Computed values

We ran PBEsol on RbAuS (#63) and found that its a-axis length is 6.581 Å, its cell length b is 8.128 Å, its cell length c is 6.593 Å, its density ρ is 5.924 g/cm3, its mean nearest-neighbor separation is 2.649 Å and its minimum atomic pair distance r_min is 2.303 Å. Experiment gives it a = 6.639, b = 8.119, c = 6.596 Å (diffraction, on the paper's own axes).
When Ge substituting for Al (site 2 of 5) in Al5P4As (R3m) (20% Ge) is calculated with PBE, the a-axis length is 3.969 Å, the cell length c is 47.38 Å, the mean distance between the dopant and its 4 nearest neighbours is 2.392 Å and the change in cell volume per atom is 0.815 %.
We ran PBE on Ga substituting for Si (next to 4 C) in Si3C2Ge (I-4m2) (1 in 15) and found that its a-axis length is 3.286 Å, its cell length c is 15.03 Å, its mean distance between the dopant and its 4 nearest neighbours is 2.090 Å and its change in cell volume per atom is 1.182 %.
When Al3PAs2 (I-4m2) is calculated with r²SCAN, the a-axis length is 3.965 Å and the cell length c is 16.82 Å.
We ran r²SCAN on an isolated sheet of SnGeSSe3 and found that its a-axis length is 3.681 Å, its cell length b is 6.378 Å and its thickness excluding van der Waals radii is 3.131 Å.
We ran PBE+D3(BJ) on Ga substituting for Sn (next to 3 S and 3 Te) in Sn2S2SeTe (P3m1) (under +1% of biaxial strain in the (0001) plane (on the ordered crystal's own axes), 12.5% Ga) and found that its a-axis length is 3.838 Å, its cell length c is 12.18 Å, its mean distance between the dopant and its 6 nearest neighbours is 2.832 Å and its change in cell volume per atom is 2.364 %.
We ran PBEsol on ordered In0.5Ga0.5N (#26) and found that its a-axis length is 3.336 Å, its cell length b is 5.836 Å, its cell length c is 5.443 Å, its density ρ is 6.662 g/cm3, its mean nearest-neighbor separation is 1.997 Å and its minimum atomic pair distance r_min is 1.942 Å.
We ran PBEsol on an isolated sheet of Pb3SnI8 and found that its a-axis length is 4.519 Å, its cell length b is 15.65 Å, its mean nearest-neighbor separation is 3.195 Å, its thickness excluding van der Waals radii is 3.740 Å and its mean bond length at the Sn site for 6-fold coordination is 3.170 Å.
We ran PBEsol on an In dopant on a Si site (In(Si)) (next to 4 Co, 2 Ni and 3 Ti) in Ti3Co2NiSi3 (#38) (In doping level: 16.7%) and found that its a-axis length is 3.829 Å, its cell length b is 10.29 Å, its cell length c is 6.027 Å, its mean distance between the dopant and its 9 nearest neighbours is 2.619 Å and its change in cell volume per atom is 4.548 %.
We ran r²SCAN on an O dopant on a N site (O(N)) (next to 6 In) in ScInAlN3 (#164) (1 out of 24) and found that its a-axis length is 3.116 Å, its cell length c is 15.39 Å, its mean distance between the dopant and its 6 nearest neighbours is 2.322 Å and its change in cell volume per atom is 0.021 %.
When BaPbSO6 (F-43m) is calculated with PBE, the a-axis length is 8.290 Å.
We ran PBEsol on Cu (Fm-3m) and found that its a-axis length is 3.572 Å, its density ρ is 9.261 g/cm3, its mean nearest-neighbor separation is 2.526 Å and its mean bond length at the Cu site for 12-fold coordination is 2.526 Å. Measurements on it find a = 3.61 Å (cubic) and a density of 8960 kg/m³ (at STP).
We ran PBE on TiNbN2 (#187) and found that its a-axis length is 2.937 Å, its cell length c is 5.579 Å, its density ρ is 6.724 g/cm3, its mean nearest-neighbor separation is 2.189 Å and its minimum atomic pair distance r_min is 2.182 Å.
We ran PBEsol on Heusler LiPd2Ga and found that its a-axis length is 5.968 Å, its density ρ is 9.045 g/cm3, its mean nearest-neighbor separation is 2.584 Å and its minimum atomic pair distance r_min is 2.584 Å.
We ran PBEsol on a Bi dopant on a Sn site (Bi(Sn)) in SnZnSeTe (#160) (1 out of 7) and found that its a-axis length is 4.084 Å and its mean distance between the dopant and its 3 nearest neighbours is 3.016 Å.
We ran PBEsol on a Cl dopant on an O site (Cl(O)) (next to 3 Al and 1 Mg) in MgZnAl4O8 (#216) (1 out of 16) and found that its a-axis length is 8.262 Å, its mean distance between the dopant and its 4 nearest neighbours is 2.377 Å and its change in cell volume per atom is 6.037 %.
When MgCdZnO3 (#8) is calculated with r²SCAN, the a-axis length is 12.34 Å, the cell length b is 3.341 Å, the cell length c is 7.998 Å and the conventional-cell β is 105.0 °.
When YSc2AlN4 (#12) is calculated with PBE, the a-axis length is 10.61 Å, the cell length b is 3.198 Å, the cell length c is 5.588 Å, the density ρ is 4.647 g/cm3, the mean nearest-neighbor separation is 2.206 Å and the conventional-cell β is 99.45 °.
When La substituting for Y in YScCo4B4 (P4/mmm) (1 in 4) is calculated with PBE, the a-axis length is 3.522 Å, the cell length c is 9.064 Å, the mean distance between the dopant and its 16 nearest neighbours is 2.983 Å and the change in cell volume per atom is 1.724 %.
We ran r²SCAN on ordered GeS0.5Se1.5 (#5) and found that its a-axis length is 10.97 Å, its cell length b is 5.947 Å and its cell length c is 5.847 Å.
When an O dopant on a N site (O(N)) (site 6 of 6) in Hf2ZrTa3N6 (#156) (1 out of 24) is calculated with r²SCAN, the a-axis length is 3.037 Å, the cell length c is 16.73 Å, the mean distance between the dopant and its 6 nearest neighbours is 2.280 Å and the change in cell volume per atom is 0.153 %.
We ran PBEsol on Li2TaO2 (P-3m1) and found that its a-axis length is 2.925 Å, its cell length c is 6.049 Å, its density ρ is 8.403 g/cm3, its mean nearest-neighbor separation is 1.905 Å and its mean bond length at the Ta site for 6-fold coordination is 2.304 Å.
We ran PBE on Si substituting for Ga in CuPt-ordered InGaAs2 (R3m) (1 in 7) and found that its a-axis length is 4.234 Å, its cell length c is 20.73 Å, its mean distance between the dopant and its 4 nearest neighbours is 2.467 Å and its change in cell volume per atom is 0.412 %.
When a Ga dopant on a Hg site (Ga(Hg)) in ordered Hg0.5Mg0.5S (#156) (Ga doping level: 11.1%) is calculated with PBEsol, the a-axis length is 4.104 Å, the cell length c is 6.553 Å, the mean distance between the dopant and its 4 nearest neighbours is 2.313 Å and the change in cell volume per atom is -0.440 %.
When a Bi dopant on a Cu site (Bi(Cu)) in Ba2CuO2Te (#123) (1 out of 4) is calculated with PBE, the a-axis length is 4.325 Å, the cell length c is 7.648 Å, the mean distance between the dopant and its 4 nearest neighbours is 2.361 Å and the change in cell volume per atom is 3.842 %.
When HfZr2N3 (#139) is calculated with PBE, the a-axis length is 3.237 Å and the cell length c is 13.74 Å.
When a sheet of Bi3SbSe2Te4 is calculated with PBEsol, the a-axis length is 4.233 Å, the cell length b is 7.347 Å, the mean nearest-neighbor separation is 2.974 Å, the thickness excluding van der Waals radii is 7.417 Å and the mean bond length at the Se site for 3-fold coordination is 2.949 Å.
When an Al dopant on a Si site (Al(Si)) in willemite-II Si3N4 (1 out of 12) is calculated with PBE, the a-axis length is 6.521 Å, the mean distance between the dopant and its 4 nearest neighbours is 1.868 Å and the change in cell volume per atom is 1.544 %.
When NbMoS2Se2 (#156) is calculated with r2SCAN+D3(BJ), the a-axis length is 3.314 Å and the cell length c is 12.54 Å.
When a Zn dopant on an Al site (Zn(Al)) in Li3Al2 (#166) (Zn doping level: 25%) is calculated with PBEsol, the a-axis length is 4.398 Å, the cell length c is 13.89 Å, the mean distance between the dopant and its 14 nearest neighbours is 2.888 Å and the change in cell volume per atom is -2.236 %.
When PbHgSeTe (P63mc) is calculated with PBE+D3(BJ), the a-axis length is 4.400 Å, the cell length c is 16.81 Å, the density ρ is 7.242 g/cm3, the mean nearest-neighbor separation is 2.813 Å and the mean interlayer distance is 8.403 Å.
When Au substituting for Pt (next to 4 Fe, 4 Ni and 4 Pt) in Fe2Pt3PdNi2 (Cmmm) (16.7% Au) is calculated with PBE, the a-axis length is 7.371 Å, the cell length b is 7.711 Å, the cell length c is 3.900 Å, the mean distance between the dopant and its 12 nearest neighbours is 2.727 Å and the change in cell volume per atom is 0.977 %.